DFT results

compound & symmetry & lab value & functional & cell volume per atom [Å^3/atom] \\
\hline
monoclinic NiP$_{2}$ & - & volume = 14.59 Å³/atom (diffraction) & r2SCAN-L & 15 \\
yellow-phase CsPbI$_{3}$ & - & volume = 47.46 Å³/atom (295 K, diffraction) & MS2 & 46 \\
ErCl3 & C2/m & - & PBE+D3 & 30 \\
InSb$_{2}$S$_{4}$Cl & C2/m & volume = 24.32 Å³/atom (293 K, diffraction) & PBE+D3 & 24 \\
cubic KMnF$_{3}$ & - & volume = 14.65 Å³/atom (293 K, diffraction) & B3LYP & 15 \\
antifluorite Rb$_{2}$S & Fm-3m & volume = 37.31 Å³/atom (diffraction) & BLYP & 42 \\
pyrite-type ZnS$_{2}$ & - & - & PBE0 & 18 \\
AlB2-type LuB2 & P6/mmm & volume = 11.26 Å³/atom (diffraction) & HSE06 & 11 \\
anatase TiO$_{2}$ & I4$_{1}$/amd & volume = 11.37 Å³/atom (298 K, diffraction) & LDA & 11 \\
D023 HfAl3 & I4/mmm & - & r2SCAN+D3 & 17 \\
Ba$_{8}$Sn$_{4}$S$_{15}$ & Pca2$_{1}$ & - & RPBE & 32 \\
Gd(NO$_{3}$)(OH)$_{2}$ & P2$_{1}$ & volume = 10.11 Å³/atom (296 K, diffraction) & B3LYP & 11 \\
D022 VAl$_{3}$ & - & - & rev-vdW-DF2 & 15 \\
Nd3Ni13B2 & P6/mmm & volume = 13.14 Å³/atom (diffraction) & r2SCANh & 13 \\
rock-salt NdN & - & volume = 17.18 Å³/atom (diffraction) & LDA & 16 \\
Sc$_{3}$CrO$_{6}$ & R-3 & - & PBE+D3 & 11 \\